CHGNet 0.3.0 (machine-learned potential) run on Si2GeO6 (C222, #21), -3% biaxial strain in the (100) plane finished: mean atomic volume = 14.5 Å^3/atom
GFN1-xTB (tight binding) run on HfTi3N4 (R-3m), +2% uniaxial strain along [0001] finished: mean atomic volume = 9.5 Å^3/atom
MACE-MPA-0 (machine-learned potential) run on C36 Laves phase NbCo2 finished: mean atomic volume = 12.8 Å^3/atom [experiment: NbCo2 (Fd-3m): volume 12.95 Å³/atom (diffraction)]
CHGNet 0.3.0 (machine-learned potential) run on Y4Sc2InGaN8 (Cm), -3.6% biaxial strain in the (001) plane finished: mean atomic volume = 12.8 Å^3/atom
MACE-MPA-0 (machine-learned potential) run on Pd6GeBi (R-3m), +1.5% biaxial strain in the (0001) plane finished: mean atomic volume = 17.0 Å^3/atom
DFT (PBEsol) run on TaNF (Cmmm) finished: mean atomic volume = 12.6 Å^3/atom
rev-vdW-DF2 run on WHfS2Se2 (P3m1, #156) finished: mean atomic volume = 21.1 Å^3/atom
DFT (PBE) run on In2GaAsSb2 (Pm, #6) finished: mean atomic volume = 32.0 Å^3/atom
PET-OMAD-S (machine-learned potential) run on Au (Fm-3m) finished: mean atomic volume = 16.9 Å^3/atom [experiment: volume 16.88 Å³/atom (293 K, diffraction)]
DFT (r2SCAN) run on gallium antimonide (GaSb), +2% biaxial strain in the (001) plane finished: mean atomic volume = 29.3 Å^3/atom
MACE-MPA-0 (machine-learned potential) run on In2AlAsSb2 (P3m1, #156), -0.8% biaxial strain in the (0001) plane finished: mean atomic volume = 31.2 Å^3/atom
MACE-MPA-0 (machine-learned potential) run on HfSnSi2O8 (I-4m2, #119), -3.6% biaxial strain in the (001) plane finished: mean atomic volume = 10.5 Å^3/atom
DFT (PBE) run on Al2NP (P3m1, #156) finished: mean atomic volume = 15.3 Å^3/atom
PBE+D3(BJ) run on NbWN2Cl2 (Cm, #8), +1.2% biaxial strain in the (100) plane finished: mean atomic volume = 15.5 Å^3/atom
PET-MAD-S 1.6 (machine-learned potential) run on ordered Hf0.4Zr0.6O2 (R-3m, #166), -1% uniaxial strain along [0001] finished: mean atomic volume = 10.8 Å^3/atom
DFT (r2SCAN) run on purple plague (AuAl2), +1.5% uniaxial strain along [001] finished: mean atomic volume = 18.1 Å^3/atom [experiment: unstrained AuAl2 (Fm-3m): volume 18.00 Å³/atom (diffraction)]
MACE-MPA-0 (machine-learned potential) run on Na3AlCSe (Ima2), +1% biaxial strain in the (001) plane finished: mean atomic volume = 20.6 Å^3/atom
rev-vdW-DF2 run on HfWO5 (Pmc2_1, #26) finished: mean atomic volume = 16.2 Å^3/atom
DFT (r2SCAN) run on AlBN2 (P3m1, #156), -4.5% biaxial strain in the (0001) plane finished: mean atomic volume = 7.6 Å^3/atom
SevenNet-0 (machine-learned potential) run on wurtzite CdTe (P63mc), -1% biaxial strain in the (0001) plane finished: mean atomic volume = 36.0 Å^3/atom [experiment: unstrained CdTe (F-43m): volume 34.01 Å³/atom (diffraction)]
PET-OMat-S (machine-learned potential) run on indium(II) chloride (InCl2) (Pnna, #52) finished: mean atomic volume = 34.3 Å^3/atom
DFT (PBEsol) run on Ni3Co3Al2 (P-6m2) finished: mean atomic volume = 11.0 Å^3/atom
DFT (LDA) run on ordered Hf0.75Zr0.25N (Imm2, #44) finished: mean atomic volume = 11.2 Å^3/atom
DFT (LDA) run on Ga2AlBN4 (Pm, #6), -1% biaxial strain in the (001) plane finished: mean atomic volume = 9.3 Å^3/atom
DFT (PBE) run on Ni2AuSn (Fm-3m, #225) finished: mean atomic volume = 14.9 Å^3/atom
rev-vdW-DF2 run on ScGe2SbSe5 (P3m1, #156) finished: mean atomic volume = 24.1 Å^3/atom
PET-MAD-S 1.6 (machine-learned potential) run on Pt5InP (P4/mmm, #123), +0.5% biaxial strain in the (110) plane finished: mean atomic volume = 15.9 Å^3/atom
PET-OMAD-S (machine-learned potential) run on In5Cl9 (R-3c, #167), +1.2% biaxial strain in the (0001) plane finished: mean atomic volume = 27.5 Å^3/atom [experiment: unstrained In5Cl9 (R-3c): volume 28.01 Å³/atom (diffraction)]
MACE-MPA-0 (machine-learned potential) run on Co6MnO8 (R-3m, #166) (remark: doubtful) finished: mean atomic volume = 10.6 Å^3/atom
DFT (PBEsol) run on silver (Ag) (remark: doubtful) finished: mean atomic volume = 16.6 Å^3/atom [experiment: volume 17.06 Å³/atom (diffraction)]
MACE-MPA-0 (machine-learned potential) run on ordered Cd0.75Zn0.25Te (Cm, #8) finished: mean atomic volume = 34.9 Å^3/atom
DFT (r2SCAN) run on TiCo (Pm-3m, #221), +1.5% biaxial strain in the (001) plane finished: mean atomic volume = 13.6 Å^3/atom